## hexagonal PtZrGe (#186), Sn substitutional on Ge (SnGe), 1/12 substitution
DFT-r2SCAN results
unit-cell edge length a: 4.315 angstrom
c-axis lattice parameter: 6.770 angstrom
⟨d⟩ from the doped site to its 10 NNs: 2.912 angstrom
change in cell volume per atom: 1.176 %

## perovskite YTiO3 (Pnma), Ru substituting for Ti, 1 in 8
DFT-r2SCAN results
unit-cell edge length a: 5.704 angstrom
length of lattice vector b: 7.607 angstrom
c-axis lattice parameter: 5.287 angstrom
⟨d⟩ from the doped site to its 6 NNs: 2.114 angstrom
change in cell volume per atom: -0.292 %

## orthorhombic Al2PdPtBa (#67), Sr substitutional on Ba (SrBa), 1/6 substitution
DFT-PBEsol results
unit-cell edge length a: 6.261 angstrom
length of lattice vector b: 6.333 angstrom
c-axis lattice parameter: 10.26 angstrom
⟨d⟩ from the doped site to its 18 NNs: 3.426 angstrom
change in cell volume per atom: -0.869 %

## full-Heusler AlFeCo2, Pd substitutional on Co (PdCo), 1/16 substitution
DFT-PBEsol results
unit-cell edge length a: 5.660 angstrom
⟨d⟩ from the doped site to its 8 NNs: 2.517 angstrom
change in cell volume per atom: 1.788 %

## monoclinic Ga7As3Sb4 (#8)
DFT-r2SCAN results
unit-cell edge length a: 7.280 angstrom
length of lattice vector b: 4.203 angstrom
c-axis lattice parameter: 24.13 angstrom

## tetragonal ZrYSb (#139), Pb substitutional on Sb (PbSb), 1/10 substitution
DFT-r2SCAN results
unit-cell edge length a: 4.284 angstrom
c-axis lattice parameter: 16.68 angstrom
⟨d⟩ from the doped site to its 9 NNs: 3.129 angstrom
change in cell volume per atom: 0.497 %

## triclinic Ni2TiNa2S4 (#2)
DFT-PBEsol results
unit-cell edge length a: 3.484 angstrom
length of lattice vector b: 6.713 angstrom
c-axis lattice parameter: 6.897 angstrom

## trigonal In5BN3P3 (#156), Mg substitutional on In (MgIn) (site 4 of 5), 5% Mg doping
DFT-r2SCAN results
unit-cell edge length a: 3.660 angstrom
c-axis lattice parameter: 18.57 angstrom
⟨d⟩ from the doped site to its 4 NNs: 2.151 angstrom
change in cell volume per atom: -0.997 %

## Li3CeSb2 (P-3m1)
DFT-PBEsol results
unit-cell edge length a: 4.538 angstrom
c-axis lattice parameter: 7.241 angstrom

## tetragonal Ni5Pt2Fe3 (#123), Co substitutional on Ni (CoNi) (site 2 of 3), 10% Co doping
DFT-PBEsol results
unit-cell edge length a: 2.588 angstrom
c-axis lattice parameter: 17.54 angstrom
⟨d⟩ from the doped site to its 12 NNs: 2.559 angstrom
change in cell volume per atom: 0.021 %

## tetragonal silicon(IV) sulfide
DFT-HSE06 results
unit-cell edge length a: 5.580 angstrom
c-axis lattice parameter: 8.664 angstrom
crystallographic density Dx: 2.271 g/cc
average nearest-neighbor distance: 2.132 angstrom
average distance between S and its 2 nearest neighbours: 2.132 angstrom
experiment: a = 5.42, c = 8.718 Å (X-ray diffraction); SiS2 (orthorhombic, Ibam): density = 2.02 g/cm³

## Pt2CuAl (Pmmm)
DFT-r2SCAN results
unit-cell edge length a: 2.835 angstrom
length of lattice vector b: 3.440 angstrom
c-axis lattice parameter: 5.639 angstrom

## Ti6GaSi (P-6m2), Ge substituting for Si, 1 in 6
DFT-r2SCAN results
unit-cell edge length a: 5.661 angstrom
c-axis lattice parameter: 4.566 angstrom
⟨d⟩ from the doped site to its 12 NNs: 2.824 angstrom
change in cell volume per atom: 0.278 %

## monoclinic Y6Te3Se2 (#12), S substitutional on Se (SSe), 1/6 substitution
DFT-r2SCAN results
unit-cell edge length a: 7.168 angstrom
length of lattice vector b: 4.139 angstrom
c-axis lattice parameter: 20.91 angstrom
⟨d⟩ from the doped site to its 6 NNs: 2.788 angstrom
change in cell volume per atom: -0.648 %

## tetragonal Zn3Rh4Sb (#139)
DFT-r2SCAN results
unit-cell edge length a: 4.324 angstrom
c-axis lattice parameter: 12.08 angstrom

## tetragonal Cd4BeSe5 (#82)
DFT-r2SCAN results
unit-cell edge length a: 9.348 angstrom
c-axis lattice parameter: 5.957 angstrom
crystallographic density Dx: 5.444 g/cc
average nearest-neighbor distance: 2.452 angstrom
mean nearest-neighbour (NN) separation for selenium: 2.337 angstrom

## tetragonal magnesium aluminium oxide (#141), Br substitutional on O (BrO), 1/16 substitution
DFT-r2SCAN results
unit-cell edge length a: 5.850 angstrom
c-axis lattice parameter: 8.299 angstrom
⟨d⟩ from the doped site to its 4 NNs: 2.466 angstrom
change in cell volume per atom: 7.745 %

## Tl2Au4S3 (Pmmn)
DFT-r2SCAN results
unit-cell edge length a: 7.577 angstrom
length of lattice vector b: 12.18 angstrom
c-axis lattice parameter: 4.803 angstrom
experiment: a = 7.507, b = 11.918, c = 4.688 Å (diffraction, on the paper's own axes)

## CaIrInGa2Al (Pmma), Na substituting for Ca, 1 in 4
DFT-r2SCAN results
unit-cell edge length a: 7.809 angstrom
length of lattice vector b: 4.153 angstrom
c-axis lattice parameter: 7.145 angstrom
⟨d⟩ from the doped site to its 13 NNs: 3.236 angstrom
change in cell volume per atom: -0.333 %

## tetragonal W5Nb2Ta (#139), Sc substitutional on Ta (ScTa), 1/4 substitution
DFT-r2SCAN results
unit-cell edge length a: 4.546 angstrom
c-axis lattice parameter: 12.84 angstrom
⟨d⟩ from the doped site to its 8 NNs: 2.799 angstrom
change in cell volume per atom: 0.267 %

## tetragonal OsCs2O2Cl4 (#139), S substitutional on Cl (SCl), 6.25% S doping
DFT-HSE06 results
unit-cell edge length a: 7.379 angstrom
c-axis lattice parameter: 10.17 angstrom
d_avg (doped site to nearest atom): 2.190 angstrom
change in cell volume per atom: 0.521 %

## rhombohedral NbLaBa2O6 (#148)
DFT-r2SCAN results
unit-cell edge length a: 6.155 angstrom
c-axis lattice parameter: 14.79 angstrom

## Rb2PdO2 (Cmc21)
DFT-HSE06 results
unit-cell edge length a: 3.182 angstrom
length of lattice vector b: 11.44 angstrom
c-axis lattice parameter: 10.13 angstrom

## Ti3VFe4 (P4/mmm), Mo substituting for Fe (8-fold site), 1 in 16
DFT-r2SCAN results
remark: doubtful
unit-cell edge length a: 2.992 angstrom
c-axis lattice parameter: 12.03 angstrom
⟨d⟩ from the doped site to its 8 NNs: 2.628 angstrom
change in cell volume per atom: 1.093 %